Within r2SCAN, monoclinic Cr₃Na₄O₈V [C2/m] is found to have a largest spin moment on one atom of 2.870 μB.

trigonal IKMgNiO₆ [P312] was studied in LDA+U, where its largest spin moment on one atom equals 1.749 μB.

As measured, GdB6 (Pm-3m) at ambient pressure has an ordered moment of 6.9 μB (for Gd, neutron diffraction). Within PBEsol, GdB6 [Pm-3m] (at 2.5 GPa) is found to have a largest spin moment on one atom of 6.614 μB.

Within PBE, cubic Al₂CNiV₃ [Fd3̄m] is found to have a largest spin moment on one atom of 0.000 μB.

rhombohedral MnO₃Zr [R3c] was studied in PBE+U, where its largest spin moment on one atom equals 4.638 μB.

Within PBE, LiVF5 [C2/c] (spins ferromagnetic) is found to have a largest spin moment on one atom of 0.940 μB.

Na3Ca2VO6 [Fddd] was studied in r2SCAN, where its largest spin moment on one atom equals 0.000 μB.

As measured, unstrained Fe3Y (R-3m) has an ordered moment of 1.77 μB (polycrystal, for Fe, 2 K, mean over Fe sites). Within LDA, rhombohedral Fe₃Y [R3̄m] (+1.5% [0001] uniaxial strain) (remark: doubtful: the result may owe much to the strain of another method's geometry) is found to have a largest spin moment on one atom of 2.228 μB.

Within LDA, cubic CrIn₂O₄ [Fd3̄m] (remark: not the ground state) is found to have a largest spin moment on one atom of 3.305 μB.

Within PBEsol, LuScMn4O8 [C2/m] (remark: not the ground state; doubtful) is found to have a largest spin moment on one atom of 3.529 μB.

orthorhombic Cd₃MnTe₄ [Pmm2] (under biaxial strain of +4.5% in the (001) plane, other dimensions fixed) was studied in B3LYP, where its largest spin moment on one atom equals 4.515 μB.

hexagonal ReS₈Ti₂W [P6̄m2] (+0.8% isotropic strain within the (0001) plane) was studied in PBE+D3(BJ) (remark: doubtful), where its largest spin moment on one atom equals 0.333 μB.